DFT results

A neutral P vacancy (site 3 of 6) in Nb4AsP3 (Pm) (32-atom cell) was studied in r2SCAN meta-GGA, where its mean outward shift of the defect site's first shell of neighbours equals 0.032 Å and its largest shift of a host atom equals 0.071 Å.
Within DFT-LDA, substitutional Zn on the Al site in B20 AlPd (1 in 16) (remark: doubtful: it includes the strain energy of another functional's geometry) is found to have a substitution energy of 0.84 eV.
A neutral O interstitial in Ni2PdCo (No. 119) (32-atom cell) was studied in HSE06 hybrid DFT (remark: doubtful: the cells may be in different spin or electronic states, so their differences needn't come from the stated change), where its density of states within about 0.4 eV of the Fermi level equals 0.274 states/eV per atom, its spin polarisation near the Fermi level equals -29.39 %, its net spin moment of the cell equals 33.8 μB and its largest spin moment on one atom equals 2.367 μB.
A neutral Mo-on-Nb antisite (site 2 of 2) in ZrNb2MoS8 (P3m1) (36-atom cell) was studied in HISS (remark: doubtful), where its net spin moment of the cell equals 4.01 μB.
Within r2SCAN+rVV10, an ultrathin sheet of Pt3Zr2Se10 (No. 12) (2 layers) is found to have a hole mass (harmonic mean over directions) of 2.415 m_e.
Within HSE06 hybrid DFT, the (010) surface of GaAl2PSb2 (Cm) (4.2 Å film) is found to have an electron affinity of 3.51 eV.
Within r2SCAN meta-GGA, the (100) surface of stannite Cu2CdGeSe4 (I-42m) (14.3 Å film) is found to have an ionization energy of 5.76 eV.
the (010) monocalcium aluminate surface (No. 11) (5.7 Å film) was studied in HSEsol, where its ionization energy equals 6.43 eV.
Within HSE12s+SOC, the (110) Zn2ZrSc surface (No. 225) (7.0 Å film) is found to have a computed band gap of 0.00 eV.
the (100) GaAuMg2Se4 surface (No. 121) (5.9 Å film) was studied in DFT-LDA (remark: doubtful: it includes the strain energy of another functional's geometry), where its surface energy equals 0.73 J/m2.
Within optB88-vdW, a neutral vacant Cd site (site 3 of 3) in Zn2Cd3Se4Te (No. 8) (30-atom cell, from the pure elements) (remark: doubtful: it includes the strain energy of another functional's geometry) is found to have a defect formation energy of 1.26 eV.
MgNiSn2 (Cmmm) was studied in PBEsol+DMFT, where its computed band gap equals 0.00 eV.
Within HSE12s, Ge2Si (No. 10) is found to have a computed smallest direct gap of 1.069 eV.
Within r2SCAN meta-GGA, calcium nitride hydride (No. 227) is found to have a density of 2.466 g/cm³, a mean distance to the nearest neighbour of 2.467 Å, a lattice constant a of 10.08 Å and a mean distance from Ca to its 6 nearest neighbours of 2.527 Å. In the lab, it shows a = 10.138 Å (295 K, X-ray powder diffraction).
An ultrathin sheet of CdTlF2Br (No. 99) (1 layer) was studied in EV93 (remark: doubtful), where its electron affinity equals 1.48 eV.
BiIn3S2SeTe3 (No. 44) was studied in SOGGA, where its density of states within about 0.4 eV of the Fermi level equals 0.407 states/eV per atom.